formula, space group, case, theory, remark, result, experiment
monoclinic C₈H₄N₂Se₂, "P2₁/c, No. 14", P = 1 GPa, MACE-MPA-0+D3(BJ) (machine-learned potential), -, lowest optical phonon frequency at Γ (imaginary shown as negative) 23.00 cm-1, -
cubic PbSrInSbO₆, "F4̄3m, No. 216", constrained to the PbSrBiSbO₆ lattice, HLE17, -, electron effective mass m* 0.19 mₑ, -
rhombohedral Ni₂Se₃, "R3̄, No. 148", "biaxial ε∥ = -0.5%, (0001) plane", rMS-RPBEl, -, mean density of states in a window of roughly ±0.2 eV centred on EF 0.585 states/eV per atom, -
monoclinic ordered Si₀.₅Ge₀.₂₅Sn₀.₂₅, "P2/m, No. 10", "biaxial ε∥ = +1.5%, (010) plane", GFN1-xTB (tight binding), -, V/N 25.1 Å³/atom, -
monoclinic PbGe₃SSe₃, "Cm, No. 8", -0.75% [010] uniaxial strain, HSE06 hybrid DFT, -, maximum first-shell Se–neighbour separation r_max 3.433 angstrom; mean strain normal to the load axis 0.335 %, -
tetragonal CaCuOSe, "P4/nmm, No. 129", constrained to the CaCuOTe lattice, DFT (PBEsol), -, calculated band gap 0.00 eV, -
triclinic C₅H₉NO₆S, "P1̄, No. 2", "uniaxial [001] strain of +3%, laterally clamped", HSE06+D3, doubtful, electron effective mass m* 4.23 mₑ, -
monoclinic C₆Cl₂N₂S₄, "P2₁/c, No. 14", "biaxial ε∥ = +2.4%, (001) plane", rVV10, -, V/N 17.1 Å³/atom, "unstrained C6Cl2N2S4 (P21/c): volume = 16.90 Å³/atom (293 K, diffraction)"
rhombohedral GaBPAs, "R3m, No. 160", "biaxial ε∥ = -1.2%, (0001) plane", GW (G0W0@r2SCAN), -, calculated minimum direct energy gap 2.247 eV, -
tetragonal YNi₂Ge₂, "P4/nmm, No. 129", constrained to the YPt₂Ge₂ lattice, DFT (PBEsol), -, mean density of states in a window of roughly ±0.2 eV centred on EF 0.674 states/eV per atom, -
Ti2Ta2N3, I4/mmm, -, PET-OMat-S (machine-learned potential), -, shear modulus (VRH average) 157.8 GPa; E_Hill 397.8 GPa; stiffness matrix element C11 517.0 GPa; stiffness matrix element C12 131.1 GPa; stiffness matrix element C13 146.0 GPa; stiffness matrix element C33 622.2 GPa, -
orthorhombic ZnPb₃O₄, "Amm2, No. 38", -, MACE-MPA-0 (machine-learned potential), -, V/N 20.2 Å³/atom, -
triclinic C₂₆H₁₀F₂N₄S₂, "P1̄, No. 2", P = 4 GPa, LAK, -, calculated minimum direct energy gap 0.596 eV, -
rhombohedral ordered Mg₀.₂₅Cd₀.₇₅S₀.₅Se₀.₅, "R3m, No. 160", "biaxial ε∥ = +2%, (0001) plane", HSE06 hybrid DFT, -, calculated minimum direct energy gap 1.268 eV; ΔE vs. the undeformed cell 6.234 meV/atom; direction-averaged in-plane stress σip (positive for tension) 2.508 GPa, -
rhombohedral Ag₂PbMo₂O₈, "R3̄m, No. 166", -, MACE-MPA-0 (machine-learned potential), -, lowest optical phonon frequency at Γ (imaginary shown as negative) 22.08 cm-1, -
hexagonal TiCr₂AlC₂, "P6₃/mmc, No. 194", -, PBEsol+DMFT, -, maximum long-time d-shell magnetic moment in the paramagnetic phase 0.565 μ_B; maximum short-time (τ = 0) d-shell moment 1.984 μ_B; quasiparticle mass enhancement 1.542, -
orthorhombic Ti₃Ta₃Si₄, "Amm2, No. 38", -, r2SCAN meta-GGA, -, formation energy from the elements -0.77 eV/atom, -
BAl6P2As5, Imm2, +1% biaxial strain in the (001) plane, GFN1-xTB (tight binding), -, ΔE vs. the undeformed cell 1.268 meV/atom; direction-averaged in-plane stress σip (positive for tension) 0.998 GPa, -
TaPb2, Fddd, "+3% uniaxial strain along [010], other dimensions held", r2SCAN meta-GGA, -, mean density of states in a window of roughly ±0.4 eV centred on EF 0.537 states/eV per atom; ΔE vs. the undeformed cell 10.86 meV/atom; uniaxial stress (tension positive) 4.476 GPa, -
triclinic C₂₆H₁₇F₂NO₄, "P1̄, No. 2", -, HISS, -, calculated band gap 4.07 eV, -
tetragonal O, "P4₂/mnm, No. 136", P = 6 GPa, r2SCAN+D4, -, strong optical absorption onset E_onset at 10 μm⁻¹ 6.316 eV; 589 nm reflectivity 4.196 %; index of refraction at 589 nm 1.515; Im(ñ) at 589 nm 0.000; index of refraction at 193 nm 2.100; Im(ñ) at 193 nm 0.229, O2 (solid) at ambient pressure: refractive index = 1.25 (4 K)
orthorhombic TiTaCu₅Pt, "Pmm2, No. 25", "biaxial ε∥ = -1.2%, (001) plane", EAM (force field), -, ΔE vs. the undeformed cell 2.203 meV/atom; direction-averaged in-plane stress σip (positive for tension) -2.209 GPa, -
hexagonal Co₄AgNi, "P6̄m2, No. 187", -, r2SCAN+rVV10, -, mean density of states in a window of roughly ±0.2 eV centred on EF 0.547 states/eV per atom; spin polarisation in the vicinity of the Fermi level -51.81 %; maximum atom-resolved spin moment 1.880 μ_B, -
tetragonal Co₄Pt₅Cu, "P4/mmm, No. 123", -, GAM, -, total magnetic moment per atom 1.02 Bohr magnetons per atom, -